At the optB88-vdW level, a nanosheet of monoclinic In₃Se₂S (Cm) (1L) shows an ionization potential of 6.35 eV.

According to vdW-DF-cx, a nanosheet of HfS₂ has an ionization potential of 6.51 eV.

According to LDA, a nanosheet of alpha-SnO (1L) has an ionization potential of 5.46 eV. In the lab, SnO (P4/nmm) shows an ionisation energy of 4.65 eV (film, p-type, measured in air, photoelectron spectroscopy in air).

According to HSE06@PBE, Se substituting for Cl in a sheet of AlCl3 (under +1% of biaxial strain in its plane, 4.17% Se) has an ionization potential of 7.95 eV.

According to optB88-vdW, the rhombohedral Cd₄ZnTe₅ (11-20) surface (R3m) (d_slab = 4.5 Å) has an ionization potential of 5.52 eV.

According to rev-vdW-DF2, a sheet of BN (P-6m2) (2 layers) (remark: doubtful) has an ionization potential of 6.03 eV.

According to revPBE, the rhombohedral AlBAsSb (11-20) surface (R3m) (d_slab = 3.9 Å) has an ionization potential of 5.20 eV.

According to PBE+D3(BJ), the (010) surface of AgCuS (Cmcm) (13.7 Å film) has an ionization potential of 4.80 eV.

At the r²SCAN level, the zinc-blende BeS (110) surface (d_slab = 15.5 Å) shows an ionization potential of 6.74 eV.

At the PBEsol+D3(BJ) level, the B4 ZnO (10-10) surface (d_slab = 11.2 Å) shows an ionization potential of 5.76 eV. As measured, the (10-10) surface of ZnO (P63mc) has an ionisation energy of 7.82 eV ((10-10) face).

According to HSE06@PBE, the (001) surface of rock-salt SrO (Fm-3m) (12.8 Å film) has an ionization potential of 4.85 eV.

According to LDA, the (100) surface of Cd2Zn3Se4Te (Imm2) (4.2 Å film) has an ionization potential of 5.72 eV.

According to PBE, the cubic LiI (110) surface (Fm-3m) (d_slab = 12.8 Å) has an ionization potential of 5.93 eV. Experimentally, LiI (Fm-3m) has an ionisation energy of 7.3 eV (photoemission threshold).

At the HSE06 level, the (11-20) surface of AlCu2InO4 (P-3m1) (4.7 Å film) shows an ionization potential of 5.20 eV.

At the HSE03 level, a nanosheet of Sb₂Se₂S (remark: doubtful) shows an ionization potential of 5.86 eV.

At the LDA level, a sheet of GaNbS2Se2 (Pm) (1 layer) (remark: doubtful) shows an ionization potential of 5.61 eV.

At the MS2 level, a nanosheet of ε-GaSe (4-layer stack) shows an ionization potential of 5.40 eV. Measurements on GaSe (P-6m2) find an ionisation energy of 5.4 eV (ultraviolet photoemission in ultrahigh vacuum).

According to HSE06@PBE, the (001) face of low cristobalite (SiO₂) (d_slab = 7.0 Å) has an ionization potential of 9.47 eV. Measurements on SiO2 (amorphous) find an ionisation energy of 9.4 eV.

At the LDA level, a nanosheet of monoclinic SbGaSe₂Te (C2/m) (2-layer stack) shows an ionization potential of 5.11 eV.

At the HSE06 level, the monoclinic In₂Ga₃As₅ (010) surface (Cm) (d_slab = 4.1 Å) shows an ionization potential of 5.59 eV.

At the PBEsol level, the Ruddlesden-Popper Ba₂PbO₄ (001) surface (d_slab = 6.6 Å) shows an ionization potential of 3.79 eV.

At the HSE06@PBE level, the trigonal LaLuO₃ (11-20) surface (P3m1) (d_slab = 5.6 Å) shows an ionization potential of 5.41 eV.

According to HSE06, a slab cut parallel to the (001) plane of Ba₂SnO₄ (ca. 13 Å thick, outermost barium exchanged for lead) has an ionization potential of 5.92 eV.

At the PBEsol level, a nanosheet of WMoSe₄ shows an ionization potential of 5.25 eV.

According to LDA, the orthorhombic SrF₂ (001) surface (Pnma) (d_slab = 14.8 Å) has an ionization potential of 7.09 eV. In the lab, SrF2 (Fm-3m) shows an ionisation energy of 10.96 eV (printed as work function, counted from valence band top).

At the r²SCAN level, the trigonal MgZn₃O₄ (11-20) surface (P3m1) (d_slab = 6.5 Å) shows an ionization potential of 6.11 eV.

According to HSE06@PBE, the (100) surface of tetragonal LaOCl (P4/nmm) (6.2 Å film) has an ionization potential of 6.54 eV.

According to revPBE+D3(BJ), a sheet of Ga2TeSe (P3m1) (1 layer) (remark: doubtful) has an ionization potential of 5.24 eV.

At the PBE0@PBE level, the monoclinic Ga₂O₃ (100) surface (d_slab = 6.0 Å) shows an ionization potential of 8.79 eV.

At the HSE06@PBE level, the (100) surface of β-AlGaO3 (C2/m) (11.8 Å film) shows an ionization potential of 8.18 eV.

According to LDA, a nanosheet of orthorhombic PbSe (Cmcm) (3-layer stack) has an ionization potential of 4.72 eV.

At the r²SCAN level, a nanosheet of Cd₂AsPSe₆ (remark: doubtful) shows an ionization potential of 6.09 eV.